Calculated properties

LDA gives GaN3Sc2 (P3m1, #156) (with the lattice vectors of In2GaN3) a theoretical E_gap of 2.09 eV.
PBE gives Hf3NbO8 (I-42m, #121) ([001] axis strained uniaxially by -1.5%) a theoretical E_gap of 0.00 eV.
PBEsol predicts that hexagonal cadmium telluride (P63mc, #186) has a bulk modulus B of 42 GPa. As measured, CdTe (zincblende, F-43m) has a bulk modulus of 42 GPa (powder, high-pressure XRD).
LDA predicts that Sr4Cl5F3 (P-43m) (on the lattice of Ca4Cl5F3) has a theoretical lowest direct bandgap of 5.380 eV.
PET-OMAD-S (machine-learned potential) gives Ba2N4ScV (P4mm, #99) (remark: without LO-TO splitting) a highest Γ-point phonon frequency of 864 cm^-1.
PBE gives alpha-O4TeV ([100] axis strained uniaxially by +4.5%) a mean atomic volume of 13.5 Å³ per atom. As measured, unstrained O4TeV (P21/c) has a volume of 13.41 Å³/atom (diffraction).
PBE predicts that silicon carbide (SiC) (P3m1, #156) has a softest optical mode frequency at q = 0 (negative if unstable) of 164.7 cm^-1, a ⟨ε_∞⟩ of 7.081, an orientationally averaged refractive index in the long-wavelength limit of 2.661 and a signed birefringence (n_ε − n_ω) of 0.039. Experiment gives SiC (moissanite, P63mc) a refractive index of 2.69 (single crystal). Experiment gives SiC (phase not stated) an electronic permittivity of 6.7 (table mostly at 300 K) and a size of the birefringence of 0.043 (single crystal, at 589 nm).
r2SCAN gives WC-type hafnium monosulfide (P-6m2, #187) a mean atomic volume of 17.0 Å³ per atom.
r2SCAN predicts that zinc-blende aluminum phosphide (F-43m, #216) has a theoretical E_gap of 1.94 eV. As measured, it has a band gap of 2.45 eV (zincblende, 298 K, indirect).
LDA gives Cl3Mg2PSn (P4/mmm, #123) a mean atomic volume of 21.9 Å³ per atom.
PBEsol predicts that KNbS3 (R3m, #160) has an enthalpy of formation of -1.00 eV per atom.
r2SCAN predicts that O6TeW (Fm-3m, #225) (remark: doubtful: it includes the strain energy of another functional's geometry) has a total-energy difference E − E_P4mm of -10.53 meV per atom.
LDA predicts that C6MoTa5 (C2/m, #12) (remark: doubtful: it includes the strain energy of another functional's geometry) has an enthalpy of formation of -0.56 eV per atom.
LDA gives a freestanding sheet of Sb2SnTe4 an enthalpy of formation of -0.11 eV per atom.
r2SCAN predicts that CoNi2RuSi8 (R3m, #160) (at a pressure of 2 GPa) has a D(E) averaged from about 0.4 eV below to about 0.4 eV above E_F of 0.240 states/eV per atom.
MACE-MPA-0 (machine-learned potential) predicts that lithium iron nitride (Li3FeN2) (Ibam, #72) has a mean atomic volume of 9.3 Å³ per atom.
mBJ gives O6Pb2SnZr (Pmm2, #25) ([100] axis strained uniaxially by +0.75%) (remark: doubtful) a hole effective mass m_h* harmonically averaged over directions of 1.129 m_e.
PBE gives Ni8GeSi7 (R3) an enthalpy of formation of -0.37 eV per atom.
MACE-MPA-0 (machine-learned potential) gives CdHg2S3 (C222, #21) an enthalpy of formation of -0.30 eV per atom.
PBEsol predicts that TlSe-type TlInS2 (I4/mcm) has a softest optical mode frequency at q = 0 (negative if unstable) of 13.05 cm^-1.
LDA predicts that AlAsBSb (R3m, #160) has a mean atomic volume of 18.8 Å³ per atom.
PBE gives SiO2 (P6222) (+1.5% biaxial strain in the (11-20) plane) a strain component in the direction normal to (11-20) of -1.536 %.
HSEsol gives a sheet of GeSe (+4.8% uniaxial strain along a shortest lattice vector, other dimensions held) a theoretical E_gap of 1.33 eV.
LDA predicts that ordered Si0.625Ge0.375 (P-43m, #215) has a theoretical E_gap of 0.40 eV.
SevenNet-l3i5 (machine-learned potential) predicts that YBiAl2O6 (I-42m) has an enthalpy of formation of -2.65 eV per atom.
LDA gives CNZr2 (R-3m, #166) ((0001) biaxial strain, ε = +3%) a D(E) averaged from about 0.2 eV below to about 0.2 eV above E_F of 0.267 states/eV per atom and a mean Fermi velocity ⟨v_F⟩ of 7.780 10⁵ m/s.
PBE+U predicts that InO10Sr5V2 (I4/mmm, #139) has an a-axis lattice constant of 5.402 angstrom and a lattice parameter c of 17.92 angstrom.
r2SCAN predicts that Cu3In3Sn2 (P4mm) has a mean atomic volume of 20.0 Å³ per atom.
HSE06@PBE gives CdGaInSe4 (I-4, #82) ((110) biaxial strain, ε = -3%) a theoretical E_gap of 1.83 eV.
PBEsol gives CoMnSc12Te4 (P-62m, #189) (at a pressure of 4 GPa) a volume change of -4.542 %.
LAK predicts that ordered CdSi0.75Ge0.25N2 (P1, #1) (with the lattice vectors of Zn4Si3GeN8) has a hole effective mass m_h* harmonically averaged over directions of 1.065 m_e.
LDA+U predicts that CoLaO2S (Pmm2, #25) has a magnetic moment of 0.42 μB per atom.